With HSE06, we obtain for Ti3WZr2 in R-3m, rhombohedral a formation enthalpy of 0.16 eV/atom. With r²SCAN, we obtain for Al2GaN4Sc in Cmmm, orthorhombic (uniaxially strained by +1.5% along [100]) a lowest q = 0 optical phonon frequency ν_opt (minus sign if imaginary) of 168.9 1/cm. Calculations on F5GaK2 in P4/mmm, tetragonal (keeping the K2AlF5 lattice) with r²SCAN (remark: without LO-TO splitting) yield an ω_max(Γ) of 698 1/cm. With PBEsol, we obtain for CsSiS3 in P-1 (+1.5% uniaxial strain along [100]) a mean atomic volume of 27.5 Å3/atom. With r²SCAN, we obtain for MgRu4Zr in F-43m, cubic (remark: without LO-TO splitting) an ω_max(Γ) of 311 1/cm. With MS0, we obtain for Mg4RbSr in F-43m, cubic (remark: doubtful) a D(E) averaged from about 0.2 eV below to about 0.2 eV above E_F of 0.792 states/eV per atom. Calculations on Ag5Pd in P-62m, hexagonal with r2SCAN+rVV10 yield a D(E) averaged from about 0.2 eV below to about 0.2 eV above E_F of 0.263 states/eV per atom. Calculations on AsGa2Sb in R-3m, rhombohedral with HSE06 yield a D(E) averaged from about 0.2 eV below to about 0.2 eV above E_F of 0.381 states/eV per atom and a ⟨v_F⟩ of 10.72 10⁵ m/s. With HISS, we obtain for Al2NiRu2 in I4mm, tetragonal a computed E_g of 0.00 eV. With evGW@r2SCAN, we obtain for Al5As2InN4 in R3, rhombohedral (biaxially strained by +1.6% in the (0001) plane) a computed E_g of 2.24 eV. With PBEsol, we obtain for LaPt4Al3 in R-3m a stiffness matrix element C33 of 183.8 GPa, a stiffness matrix element C44 of 59.18 GPa, a Poisson's ratio (Hill) of 0.315, a longitudinal sound velocity v_l (polycrystalline) of 4.326 km/s, a polycrystalline shear wave velocity of 2.250 km/s and a Θ_D (elastic) of 289.4 K. With HSE06, we obtain for F6K2MnV in Fm-3m, cubic a formation enthalpy of -3.04 eV/atom. Calculations on RhCu in Amm2 with HSE06 yield a mean atomic volume of 12.9 Å3/atom. With PET-OMat-S (machine-learned potential), we obtain for MoNiTi2 in P4/mmm, tetragonal (remark: without LO-TO splitting) an ω_max(Γ) of 295 1/cm. As measured, unstrained AlAs (F-43m) has a band gap of 2.2 eV (298 K). With RS-DDH, we obtain for wurtzite AlAs in P63mc (+2.4% uniaxial strain along [0001], other dimensions held) a computed E_g of 2.16 eV. With AM05, we obtain for SrAl in Cmcm a D(E) averaged from about 0.2 eV below to about 0.2 eV above E_F of 0.921 states/eV per atom and a ⟨v_F⟩ of 3.137 10⁵ m/s. With vdW-DF-cx, we obtain for BaMg6N6Sr2 in P-31m, trigonal a computed E_g of 1.55 eV. Calculations on Cd3Pt in Pmmm, orthorhombic with r2SCAN-L yield a D(E) averaged from about 0.2 eV below to about 0.2 eV above E_F of 0.308 states/eV per atom and a ⟨v_F⟩ of 10.26 10⁵ m/s. With r²SCAN, we obtain for Cr3S5SeV in P1, triclinic (remark: not the ground state) an average nearest-neighbor distance around S (CN = 4) of 2.418 Å. Calculations on AsITe in P3m1, trigonal with PET-MAD-S 1.6+D3(BJ) (machine-learned potential) yield a lowest q = 0 optical phonon frequency ν_opt (minus sign if imaginary) of 68.37 1/cm, an average κ_L at 300 K of 4.180 W/(m K), a basal-plane (⊥ c) lattice thermal conductivity at T = 300 K of 5.721 W/(m K), a lattice thermal conductivity κ_L along c at 300 K of 1.100 W/(m K) and an orientation-averaged phonon thermal conductivity at 300 K for isotopically pure material of 4.203 W/(m K). With r²SCAN, we obtain for Ge3Pb2Si in Imm2, orthorhombic a mean atomic volume of 28.0 Å3/atom. With r2SCAN+SOC, we obtain for Ba2PtZn in Amm2, orthorhombic a formation enthalpy of -0.55 eV/atom. Calculations on As2W in C2/m, monoclinic (uniaxially strained by +1% along [010]) with PET-OMat-S (machine-learned potential) yield a lowest q = 0 optical phonon frequency ν_opt (minus sign if imaginary) of 121.5 1/cm. Calculations on Ba4Bi2O in I4mm with PBEsol yield a mean atomic volume of 36.3 Å3/atom. Calculations on A15 IrTi3 with PBEsol yield a formation enthalpy of -0.59 eV/atom. With HSE12, we obtain for AuAgZnIn in F-43m (remark: without LO-TO splitting) an ω_max(Γ) of 134 1/cm. Calculations on Ba2BN2I in R-3m with PBEsol yield an incompressibility of 41 GPa. As measured, O2Si (P42/mnm) has an optical gap of 8.75 eV (single crystal, 290 K, optical absorption threshold). Calculations on beta-cristobalite O2Si in I-42d, tetragonal with r2SCANh yield a computed minimum direct band gap of 7.429 eV. With PBEsol+D3(BJ), we obtain for TiSe in P63/mmc (+0.5% uniaxial strain along [0001]) a lowest q = 0 optical phonon frequency ν_opt (minus sign if imaginary) of 183.9 1/cm. With r²SCAN, we obtain for Ca2CdO6W in R3, rhombohedral a formation enthalpy of -2.62 eV/atom. Calculations on GeSbV in I4mm, tetragonal with N12 yield a Θ_D (elastic) of 424.4 K. With DD-RSH-CAM, we obtain for Cs4SSe in P4/mmm, tetragonal a computed E_g of 3.75 eV.